Calculated properties

RuCoPtCu in P4mm / SevenNet-0 (machine-learned potential) (remark: without LO-TO splitting) / ω$_{max}$(Γ) 275 1/cm
Ga$_{2}$NP in P$\bar{4}$m2, at 8 GPa / MACE-MPA-0 (machine-learned potential) (remark: without LO-TO splitting) / ω$_{max}$(Γ) 375 1/cm
BiScSe$_{2}$Te, 2D form / PBEsol (remark: without LO-TO splitting) / ω$_{max}$(Γ) 254 1/cm
Nb$_{3}$Sb in Pm$\bar{3}$n, -3.6% biaxial strain in the (001) plane, other dimensions held / CHGNet 0.3.0 (machine-learned potential) (remark: without LO-TO splitting) / ω$_{max}$(Γ) 213 1/cm [lab value: unstrained Nb3Sb (Pm-3n): highest zone-centre phonon = 264.6 cm⁻¹ (single crystal, 33 K, Raman scattering)]
C$_{3}$NbTaV in P3m1 / MACE-MPA-0 (machine-learned potential) (remark: without LO-TO splitting) / ω$_{max}$(Γ) 638 1/cm
CsCl-type AlSc / MACE-MPA-0 (machine-learned potential) (remark: without LO-TO splitting) / ω$_{max}$(Γ) 279 1/cm
wurtzite MgO in P6$_{3}$mc, -2.4% uniaxial strain along [1-100] / PBEsol (remark: without LO-TO splitting) / ω$_{max}$(Γ) 534 1/cm [lab value: unstrained MgO (rocksalt, Fm-3m): highest zone-centre phonon = 401 cm⁻¹ (powder, IR absorption)]
ordered GaP$_{0.5}$As$_{0.5}$ in Pmn2$_{1}$, +1% biaxial strain in the (001) plane / MACE-MPA-0 (machine-learned potential) (remark: without LO-TO splitting) / ω$_{max}$(Γ) 340 1/cm
ordered CdS$_{0.75}$Se$_{0.25}$ in Pmm2, -0.8% biaxial strain in the (001) plane / PBE (remark: without LO-TO splitting) / ω$_{max}$(Γ) 274 1/cm
GeHfO$_{4}$ in Pmmm / PBE (remark: without LO-TO splitting) / ω$_{max}$(Γ) 856 1/cm
ordered Cd$_{0.5}$Zn$_{0.5}$O in P3m1, +1.5% biaxial strain in the (0001) plane / PET-OMat-S (machine-learned potential) (remark: without LO-TO splitting) / ω$_{max}$(Γ) 497 1/cm
Al$_{2}$Ru in I4/mmm, -0.5% uniaxial strain along [100] / PBEsol (remark: without LO-TO splitting) / ω$_{max}$(Γ) 452 1/cm
RbPbI3 in Pm-3m, at 2 GPa / PET-OMat-S (machine-learned potential) (remark: without LO-TO splitting) / ω$_{max}$(Γ) 106 1/cm
Ba$_{2}$NbO$_{6}$Sn in P4/mmm / MACE-MPA-0 (machine-learned potential) (remark: without LO-TO splitting) / ω$_{max}$(Γ) 497 1/cm
Ge$_{3}$Sb$_{4}$ in P31c / MACE-MPA-0 (machine-learned potential) (remark: without LO-TO splitting) / ω$_{max}$(Γ) 196 1/cm
pyrite-type Bi$_{2}$Pt / PET-MAD-S 1.6 (machine-learned potential) (remark: without LO-TO splitting) / ω$_{max}$(Γ) 138 1/cm
Ga3Al2InN3P3 in P31m / PBE (remark: without LO-TO splitting) / ω$_{max}$(Γ) 542 1/cm
trigonal Te in P3121, +1.5% shear strain between [1-100] and [0001] / PBE+D3(BJ) (remark: without LO-TO splitting) / ω$_{max}$(Γ) 129 1/cm [lab value: unstrained Te (crystalline tellurium (helical chains), P3121): highest zone-centre phonon = 144 cm⁻¹ (Raman spectroscopy)]
α-GeTe in R3m, -1.5% biaxial strain in the (0001) plane / MACE-MPA-0 (machine-learned potential) (remark: without LO-TO splitting) / ω$_{max}$(Γ) 149 1/cm [lab value: unstrained GeTe (rhombohedral ferroelectric, R3m): highest zone-centre phonon = 127 cm⁻¹ (Raman scattering)]
Ba$_{2}$O$_{6}$SnZr in Fm$\bar{3}$m / PW91 (remark: without LO-TO splitting) / ω$_{max}$(Γ) 758 1/cm
CuInSe2 in P-4m2, +3% uniaxial strain along [001] / PBE (remark: without LO-TO splitting) / ω$_{max}$(Γ) 197 1/cm [lab value: unstrained CuInSe2 (I-42d): highest zone-centre phonon = 212 cm⁻¹ (unpolarised far-infrared reflectivity)]
Ca$_{2}$O$_{6}$SnTi in P4/mmm / rigid-ion Morse (force field) (remark: without LO-TO splitting) / ω$_{max}$(Γ) 836 1/cm
ReSSe in P$\bar{3}$m1 / vdW-DF-cx (remark: without LO-TO splitting) / ω$_{max}$(Γ) 378 1/cm
AlBN$_{2}$ in P3m1, at 4 GPa / PBEsol (remark: without LO-TO splitting) / ω$_{max}$(Γ) 1032 1/cm